BiCaLi in Pnma by DFT-HSE06 → a-axis lattice constant 7.791 Å, b 4.716 Å, length of lattice vector c 8.485 Å, theoretical density 5.455 g cm⁻³, mean nearest-neighbour distance 2.982 Å, minimum nearest-neighbour distance 2.843 Å [measured: a = 7.729, b = 4.713, c = 8.422 Å (on the paper's own axes)]
Bi$_4$O$_{11}$Ta$_2$ in P$\bar{1}$, $\mathrm{Se_{O}}$ (site 4 of 11), 1/22 substitution by DFT-HSE06 → a-axis lattice constant 6.831 Å, b 7.707 Å, length of lattice vector c 9.951 Å, avg. dopant–NN distance 2.599 Å, relative change in mean atomic volume 2.969 %
rock-salt ZrN in Fm-3m, Ce substituting for Zr, 1 in 16 by DFT-r2SCAN → a-axis lattice constant 4.615 Å, ⟨d$_{NN}$⟩ (dopant site, 6-fold coordination) 2.390 Å, relative change in mean atomic volume 1.860 %
RhGa4 in P-421c by DFT-r2SCAN → a-axis lattice constant 4.950 Å, length of lattice vector c 6.559 Å, theoretical density 7.889 g cm⁻³, mean nearest-neighbour distance 2.538 Å, minimum nearest-neighbour distance 2.538 Å
IrLaRhSb$_2$ in P4/nmm by DFT-r2SCAN → a-axis lattice constant 4.603 Å, length of lattice vector c 10.35 Å
ordered In$_{0.5}$Al$_{0.5}$P$_{0.75}$Sb$_{0.25}$ in R3m, $\mathrm{As_{Sb}}$, 1/4 substitution by DFT-r2SCAN → a-axis lattice constant 4.100 Å, length of lattice vector c 40.66 Å, ⟨d$_{NN}$⟩ (dopant site, 4-fold coordination) 2.553 Å, relative change in mean atomic volume -1.397 %
SrCa2As2 in P-3m1, Lu substituting for Ca, 1 in 12 by DFT-r2SCAN → a-axis lattice constant 4.786 Å, length of lattice vector c 7.644 Å, ⟨d$_{NN}$⟩ (dopant site, 4-fold coordination) 2.803 Å, relative change in mean atomic volume -0.924 %
Cd$_2$IP$_3$ in C2/c by DFT-HSE06 → a-axis lattice constant 8.315 Å, b 9.356 Å, length of lattice vector c 7.575 Å, theoretical density 5.080 g cm⁻³, mean nearest-neighbour distance 2.468 Å, interaxial angle β in the conventional cell 99.42 deg [measured: a = 8.243, b = 9.334, c = 7.516 Å (on the paper's own axes)]
ordered AlAs$_{0.8}$Sb$_{0.2}$ in Cm by DFT-r2SCAN → a-axis lattice constant 13.54 Å, b 4.084 Å, length of lattice vector c 10.01 Å
CuGa$_3$IrNi in P4mm by DFT-r2SCAN → a-axis lattice constant 3.004 Å, length of lattice vector c 8.657 Å, theoretical density 11.13 g cm⁻³, mean nearest-neighbour distance 2.548 Å, average bond length from Ga to its 8 closest atoms 2.569 Å
HfO$_{12}$W$_4$ in I4/mmm by DFT-r2SCAN → a-axis lattice constant 7.606 Å, length of lattice vector c 7.282 Å
KPZn in P6$_3$/mmc, $\mathrm{Ge_{P}}$, 1/8 substitution by DFT-r2SCAN → a-axis lattice constant 4.071 Å, length of lattice vector c 10.28 Å, ⟨d$_{NN}$⟩ (dopant site, 3-fold coordination) 2.404 Å, relative change in mean atomic volume 1.842 %
Cu$_{13}$Zn$_3$ in P$\bar{6}$m2, $\mathrm{Cd_{Zn}}$ (site 2 of 2), 1/9 substitution by DFT-r2SCAN → a-axis lattice constant 5.129 Å, length of lattice vector c 8.373 Å, ⟨d$_{NN}$⟩ (dopant site, 12-fold coordination) 2.630 Å, relative change in mean atomic volume 1.182 %
Bi2O2Te in I4/mmm, As substituting for Te, 1 in 5 by DFT-r2SCAN → a-axis lattice constant 3.958 Å, length of lattice vector c 12.89 Å, ⟨d$_{NN}$⟩ (dopant site, 22-fold coordination) 3.718 Å, relative change in mean atomic volume -0.750 %
CrRh$_2$Sn in P4/mmm by DFT-PBEsol → a-axis lattice constant 4.101 Å, length of lattice vector c 3.559 Å
In2Ga2P3As in P1, Al substituting for Ga (site 3 of 4), 1 in 8 by DFT-r2SCAN → a-axis lattice constant 4.039 Å, b 6.998 Å, length of lattice vector c 13.96 Å, ⟨d$_{NN}$⟩ (dopant site, 4-fold coordination) 2.427 Å, relative change in mean atomic volume 0.037 %